DFT results

When MoP (P-6m2) is calculated with CHGNet 0.3.0 (machine-learned potential), the cell volume per atom is 14.6 Å³ per atom. When it is measured, the volume is 14.35 Å³/atom (diffraction).
We ran PET-MAD-S 1.6+D3(BJ) (machine-learned potential) on a two-dimensional (2D) nanosheet of BP and found that its mean 2D Young's modulus is 142.8 N/m.